Computed values

2H-WS2 in P63/mmc, +0.75% uniaxial strain along [11-20]
functional: r²SCAN+D3(BJ)
calculated direct band gap: 1.855 eV
experimental value: unstrained WS2 (P63/mmc): smallest direct gap = 1.98 eV (300 K, A exciton transition energy, exciton binding not added)

W3NbRh2 in Fmm2
functional: BEEF-vdW
formation energy per atom: 0.1 eV/atom

PtMn in P4/mmm, +0.75% biaxial strain in the (110) plane
functional: WC
magnetic moment per atom: 0.0 μB per atom

Ti5Mo4Al in P4/mmm
functional: r²SCAN+SOC
average volume per atom: 16 A^3/atom

AgInTe2O8 in C2/m, (001) plane strained biaxially by +1.5%
functional: r2SCAN
energy difference ΔE with respect to the unstrained lattice: 1.524 meV/atom
mean in-plane stress σ∥ (positive = tensile): 1.028 GPa

HfSn2Se6 in R-3, +3.6% uniaxial strain parallel to [11-20]
functional: rev-vdW-DF2
average volume per atom: 27 A^3/atom

HgMnPd in P4/nmm
functional: PBEsol+SOC
remark: not the ground state
DOS within ~0.2 eV of EF: 0.690 states/eV per atom
largest single-site spin moment (m_max): 2.812 μ_B
largest magnitude of the atomic orbital moment μL: 0.009 μ_B

KCuTe in Cmcm
functional: LDA
formation energy per atom: -0.4 eV/atom

TiV3CN3 in Pm-3m
functional: HSE06
bulk modulus B: 344 GPa

ZrTiSb2 in R-3m
functional: HSE06
DOS within ~0.2 eV of EF: 0.696 states/eV per atom
mean magnitude of the group velocity on the Fermi surface: 4.204 10⁵ m/s

Cu2ZnIn2Se4S in Cm
functional: PBEsol
remark: without LO-TO splitting
ω_max(Γ): 313 cm^-1

NiCuBi2 in P-3m1
functional: MS2
calculated Eg: 0.0 eV

Sr2YLuAg2Se6 in Cm
functional: HSE06
calculated direct band gap: 1.562 eV

RaIn2H6 in R3m
functional: r2SCAN
me*: 0.55 m_e

Al2Si in P4/nmm, on the lattice of Mg2Si
functional: PBEsol
calculated Eg: 0.0 eV

LaAgZnGa2 in I-4m2
functional: PBEsol
lowest optical phonon frequency at Γ (imaginary shown as negative): 54.96 cm^-1

Bi3AsSe6 in R3m, +2% biaxial strain in (0001), no Poisson relaxation
functional: r²SCAN+D3(BJ)
lowest optical phonon frequency at Γ (imaginary shown as negative): -58.39 cm^-1

ZnGePAs in Cm
functional: r2SCAN
lattice parameter a: 6.800 Å
lattice constant b: 3.928 Å
c-axis lattice parameter: 6.796 Å
crystal density: 4.733 g/cm³
mean nearest-neighbor separation: 2.342 Å
average distance between As and its 4 nearest neighbours: 2.522 Å

Na6AsPS8 in Pm
functional: PBEsol
remark: doubtful
me*: 1.86 m_e

CaF2 in Pnnm
functional: r2SCAN
formation energy per atom: -4.2 eV/atom
experimental value: CaF2 (fluorite, Fm-3m): formation enthalpy = -1219.6 kJ/mol (298.15 K)

VMoSi2Ge2 in Cm
functional: HSE06
average volume per atom: 14 A^3/atom

BiSBr in P21/m
functional: HSE06+D3
average volume per atom: 31 A^3/atom
experimental value: BiSBr (Pnma): volume = 26.00 Å³/atom (diffraction)

Ga3BP4 in R3m, -2% uniaxial strain parallel to [0001]
functional: r2SCAN
remark: doubtful
low-frequency dielectric constant: 11

CuHg2ScSe4 in I-4
functional: HSE06
calculated Eg: 1.6 eV